Calculations on monoclinic Ge1 O5 Sn3 (P2₁) with r2SCANh yield an ion-clamped dielectric constant of 5.20, a frequency of the softest optical mode at the Brillouin-zone center of 28 cm^-1 and a max. Gamma-point phonon frequency (incl. LO/TO splitting) of 779 cm^-1.
Calculations on rhombohedral Br6 Ca1 Hf1 (R3̄) with PBE0 yield an ion-clamped dielectric constant of 3.45, a frequency of the softest optical mode at the Brillouin-zone center of 50 cm^-1 and a max. Gamma-point phonon frequency (incl. LO/TO splitting) of 231 cm^-1.
Calculations on Ba4Ta2O9 (P-62m) with r2SCANh yield an ion-clamped dielectric constant of 3.57, a frequency of the softest optical mode at the Brillouin-zone center of -96 cm^-1 and a max. Gamma-point phonon frequency (incl. LO/TO splitting) of 848 cm^-1.
With DFT (PBEsol), we obtain for TiSn2O4 (P42/mbc) an ion-clamped dielectric constant of 7.32, a frequency of the softest optical mode at the Brillouin-zone center of 25 cm^-1, a max. Gamma-point phonon frequency (incl. LO/TO splitting) of 640 cm^-1 and an average polar-mode frequency ⟨ω⟩ of 72 cm^-1.
Calculations on LaLuO3 (Pnma) with r2SCAN meta-GGA yield an ion-clamped dielectric constant of 4.35, a frequency of the softest optical mode at the Brillouin-zone center of 75 cm^-1 and a max. Gamma-point phonon frequency (incl. LO/TO splitting) of 623 cm^-1.
Calculations on benitoite-type BaSi₄O₉ with r2SCAN meta-GGA yield an ion-clamped dielectric constant of 2.75, a frequency of the softest optical mode at the Brillouin-zone center of 78 cm^-1, a max. Gamma-point phonon frequency (incl. LO/TO splitting) of 1176 cm^-1 and an average polar-mode frequency ⟨ω⟩ of 135 cm^-1.
Calculations on orthorhombic Cd1 Np1 O4 (Cmmm) with HSE06, on the structure from r2SCAN yield an ion-clamped dielectric constant of 4.58.
Calculations on monoclinic Ca1 Cr1 La1 O6 Ti1 (Pc) with HSE06, on the structure from r2SCAN+U yield an ion-clamped dielectric constant of 4.95.
Calculations on ScCrTeO6 (P321) with HSE06, on the structure from r2SCAN yield an ion-clamped dielectric constant of 4.12.
With PBE0, we obtain for X2-scandium oxyorthosilicate (C2/c) an ion-clamped dielectric constant of 3.37, a frequency of the softest optical mode at the Brillouin-zone center of 122 cm^-1 and a max. Gamma-point phonon frequency (incl. LO/TO splitting) of 1057 cm^-1.
Calculations on hexagonal Ga1 O3 Sc1 (P6₃cm) with r2SCAN meta-GGA yield an ion-clamped dielectric constant of 4.17, a frequency of the softest optical mode at the Brillouin-zone center of 115 cm^-1, a max. Gamma-point phonon frequency (incl. LO/TO splitting) of 734 cm^-1 and an average polar-mode frequency ⟨ω⟩ of 313 cm^-1.
With r2SCANh, we obtain for monoclinic O10 Sr5 Ta2 (P2₁) an ion-clamped dielectric constant of 3.45, a frequency of the softest optical mode at the Brillouin-zone center of 29 cm^-1 and a max. Gamma-point phonon frequency (incl. LO/TO splitting) of 815 cm^-1.
Calculations on ScAl3C3 (P63/mmc) with HSE06 hybrid DFT yield an ion-clamped dielectric constant of 9.04, a frequency of the softest optical mode at the Brillouin-zone center of 67 cm^-1 and a max. Gamma-point phonon frequency (incl. LO/TO splitting) of 871 cm^-1.
Calculations on monoclinic Ca1 H1 Na1 O4 Si1 (P2₁) with r2SCANh yield an ion-clamped dielectric constant of 2.57, a frequency of the softest optical mode at the Brillouin-zone center of 96 cm^-1 and a max. Gamma-point phonon frequency (incl. LO/TO splitting) of 2725 cm^-1.
Calculations on beta-tantalum oxynitride (P2₁/c) with r2SCANh yield an ion-clamped dielectric constant of 7.36, a frequency of the softest optical mode at the Brillouin-zone center of 132 cm^-1 and a max. Gamma-point phonon frequency (incl. LO/TO splitting) of 860 cm^-1.
Calculations on cristobalite-type boron phosphate (I4̄) with r2SCAN meta-GGA yield an ion-clamped dielectric constant of 2.56. As measured, BPO4 (I-4) has an electronic permittivity of 2.7 (tetragonal I-4, single crystal, in the basal plane, 300 K, FTIR reflectivity).